Simulation summary

crystal & symmetry & case & functional & remark & result & observed \\
\hline
Cu$_{3}$AlP$_{2}$ & P4$_{2}$/mcm & - & r2SCAN+rVV10 & - & cell volume per atom 14.1 A^3/atom & - \\
ScVGe & P4/nmm & - & DFT-r2SCAN & the magnetic order is undecided & modulus of the electron spin polarization P(E$_{F}$) 36 % & - \\
BiNi3O6 & C2 & - & r2SCAN+U+rVV10 & - & net magnetic moment μ 0.10 μB per atom & - \\
CrO$_{2}$ & Pmmn & - & r2SCAN+rVV10 & - & bulk modulus B$_{0}$ 85 GPa & CrO2 (P42/mnm): bulk modulus 235 GPa (powder, high-pressure X-ray diffraction) \\
SrCoSb$_{2}$S$_{5}$ & Cmcm & - & DFT-r2SCAN & - & cell volume per atom 25.5 A^3/atom & - \\
MgSe & Pm$\bar{3}$n & - & r2SCAN+rVV10 & - & ρ$_{calc}$ 2.67 g/cm³; decomposition energy (negative if stable) 147 meV atom⁻¹; atomization energy per atom 3.58 eV/atom & MgSe (phase not stated): density 4.21 g/cm³, cohesive energy 662 kJ/mol (heats of formation) \\
Bi$_{2}$O$_{3}$ & I$\bar{4}$3d & - & DD-r2SCANH with spin-orbit coupling & - & smallest vertical gap relative to the band gap E$_{g}$, both from DD-r2SCANH 0.00 eV & - \\
GaHf$_{3}$N$_{5}$ & P2$_{1}$/m & - & DFT-r2SCAN & - & ρ$_{calc}$ 9.87 g/cm³; decomposition energy (negative if stable) 33 meV atom⁻¹; atomization energy per atom 6.67 eV/atom & - \\
CoPd$_{2}$ZrO$_{6}$ & P$\bar{1}$ & - & r2SCAN+U & - & cell volume per atom 11.4 A^3/atom & - \\
MnFe$_{5}$B$_{3}$ & Cmcm & - & DFT-r2SCAN & - & formation energy -0.24 eV/atom & - \\
SrCaNi2O4 & I4/mmm & - & DFT-r2SCAN & the magnetic order is undecided & max. atomic moment 0.70 μ_B; spontaneous magnetization 0.18 T; modulus of the electron spin polarization P(E$_{F}$) 12 %; energy of the lowest non-ferromagnetic order relative to the ferromagnetic state 1 meV per magnetic atom & - \\
ScZrS$_{2}$ & P6$_{3}$/mmc & - & r2SCAN+rVV10 & - & bulk modulus B$_{0}$ 129 GPa & - \\
ZnBeBPN4 & I-4 & - & DFT-r2SCAN & - & cell volume per atom 8.1 A^3/atom & - \\
LaPdCu$_{2}$ & Pnma & - & r2SCAN+rVV10 & - & modulus of rigidity 14 GPa; Young's modulus of elasticity 40 GPa & - \\
Co$_{4}$NiB & Cmcm & double counting: fixed, bands: pbesol, kelvin: 600 & PBEsol+DMFT at 600 K with a fixed double counting, paramagnetic & - & paramagnetic DMFT band gap 0.0 eV; DMFT mass enhancement 1/Z 3.63; Sommerfeld coefficient γ per formula unit from DMFT 192.6 mJ/(mol K²); largest long-lived local moment of the paramagnet along a single axis from dynamical mean-field theory 1.24 μ_B; largest unscreened (instantaneous) local moment along one axis within DMFT 1.75 μ_B & - \\
SrGaO & P4/nmm & - & DFT-r2SCAN & - & formation energy -1.94 eV/atom & - \\
Bi$_{2}$Fe$_{2}$O$_{5}$ & P$\bar{1}$ & - & r2SCAN+U+rVV10 & - & ρ$_{calc}$ 8.27 g/cm³; decomposition energy (negative if stable) 77 meV atom⁻¹; N(E$_{F}$) 0.05 per eV per atom & - \\
W$_{3}$Se$_{2}$S$_{12}$ & P1 & - & r2SCAN+D4 & - & net magnetic moment μ 0.00 μB per atom & - \\
AcMnN$_{2}$ & C2 & - & DFT-r2SCAN & - & bulk modulus B$_{0}$ 121 GPa & - \\
ScGaHfO5 & Cmc21 & - & DFT-r2SCAN & - & cell volume per atom 12.7 A^3/atom & - \\
VGa & P4/mmm & - & DFT-r2SCAN & - & formation energy -0.27 eV/atom & - \\
Hf$_{5}$Ti$_{2}$B$_{2}$ & Cmc2$_{1}$ & - & DFT-r2SCAN & - & theoretical band gap 0.00 eV & - \\
HoOBr & P4/nmm & - & DFT-HSE06 & 4f levels left out & theoretical band gap 5.59 eV & - \\
CsRbKAuPb$_{3}$Sn & Pc & - & DFT-r2SCAN & - & ρ$_{calc}$ 6.10 g/cm³; decomposition energy (negative if stable) -5 meV atom⁻¹; atomization energy per atom 2.56 eV/atom & - \\